Simulation summary

formula & space group & system & theory & result & experimental value \\
\hline
niobium tungsten oxide (NbWO$_5$) & Amm2 & - & PET-OMAD-S (machine-learned potential) & atomic volume 13.5 Å³ per atom & - \\
γ-silicon nitride & Fd$\bar{3}$m & - & PBE+D3(BJ) & atomic volume 8.3 Å³ per atom & Si3N4 (P63/m): volume = 10.39 Å³/atom (200 K, diffraction) \\
ordered Si$_{0.5}$Ge$_{2.5}$C & P3m1 & - & rev-vdW-DF2 & ρ$_{calc}$ 5.141 g cm⁻³; average nearest-neighbor distance 2.183 Å; lattice parameter a 3.133 Å; length of lattice vector c 31.55 Å; d$_{avg}$ (Si site to first-shell neighbours) 2.072 Å & - \\
lutetium indium gallium oxide (LuIn$_2$GaO$_6$) & R3 & - & MACE-MPA-0 (machine-learned potential) & C$_{44}$ 62.51 GPa; Hill-averaged Poisson ratio 0.318; longitudinal wave speed c$_L$ in a polycrystal 5.611 km s⁻¹; shear sound speed (polycrystalline) 2.897 km s⁻¹; θ$_D$ from elastic constants 416.7 K & - \\
wurtzite zinc(II) oxide & P6$_3$mc & - & DFT (PBE) & atomic volume 12.4 Å³ per atom & volume = 11.90 Å³/atom (293 K, diffraction) \\
Al3 As1 N1 P1 & P3m1 & - & MACE-MPA-0 (machine-learned potential) & formation energy from the elements -0.57 eV atom⁻¹ & - \\
ordered GaSb$_{0.25}$As$_{0.75}$ & P$\bar{4}$3m & - & SCAN & theoretical direct gap E$_g$,dir 0.182 eV & GaSb0.25As0.75 (alloy, F-43m): band gap = 1.08 eV (film, 300 K, photoemission) \\
germanium(IV) bromide & P$\bar{4}$3m & under biaxial strain of +4.5% in the (001) plane & r²SCAN+D3(BJ) & energy relative to the unstrained structure 3.560 meV per atom; avg. in-plane stress (+ = tension) 0.338 GPa & - \\